Comparing methods with experiment: volume

SrSn(PO4)2 (C2/c): calculated: DFT (r2SCAN) 13.36 Å³/atom; hybrid DFT (HSE06) 13.51 Å³/atom | experiment: 13.23 Å³/atom (293 K, diffraction)
paraelectric SbSI: calculated: DFT (PBE) 33.99 Å³/atom; PBE0 32.73 Å³/atom; hybrid DFT (HSE06) 32.2 Å³/atom | experiment: 29.49 Å³/atom (diffraction); 29.73 Å³/atom (diffraction)
SbI5F6 (P-1): calculated: r²SCAN+rVV10 25.74 Å³/atom | experiment: 27.74 Å³/atom (diffraction)
K2S2O8 (P-1): calculated: DFT (PBEsol) 15.52 Å³/atom; DFT (r2SCAN) 15.13 Å³/atom; hybrid DFT (HSE06) 16.36 Å³/atom | experiment: 14.60 Å³/atom (diffraction)
MnCl2·H2O (Pnma): calculated: DFT (r2SCAN) 15.91 Å³/atom; hybrid DFT (HSE06) 16.53 Å³/atom; DFT (PBEsol) 15.35 Å³/atom | experiment: 16.01 Å³/atom (298 K, diffraction); 16.02 Å³/atom (298 K, diffraction)
CeTa3O9 (C2/m): calculated: r²SCAN+U 12.04 Å³/atom | experiment: 12.00 Å³/atom (diffraction)
C2H3CuN4S (P21/c): calculated: r²SCAN+rVV10 10.25 Å³/atom | experiment: 11.15 Å³/atom (296 K, diffraction)
Sb2Se3 (Pnma): calculated: PET-MAD-S 1.6+D3(BJ) (machine-learned potential) 27.88 Å³/atom; DFT-LDA 26.13 Å³/atom; BLYP+D3 30.57 Å³/atom | experiment: 26.92 Å³/atom (diffraction); 27.09 Å³/atom (diffraction)
KNO3-IV: calculated: DFT-LDA 13.86 Å³/atom; DFT (r2SCAN) 14 Å³/atom; PET-MAD-S 1.6+D3(BJ) (machine-learned potential) 15.02 Å³/atom | experiment: 15.96 Å³/atom (298 K, diffraction)
C10H22Br2N4O2 (P-1): calculated: r²SCAN+rVV10 8.77 Å³/atom | experiment: 9.05 Å³/atom (112 K, diffraction)
Sr2Co(PO4)2 (P21/c): calculated: r²SCAN+U 13.53 Å³/atom | experiment: 13.48 Å³/atom (diffraction)
NdBi2O4I (P4/mmm): calculated: DFT (r2SCAN) 19.27 Å³/atom; DFT (PBE) 19.76 Å³/atom; DFT (PBEsol) 18.49 Å³/atom | experiment: 18.84 Å³/atom (diffraction)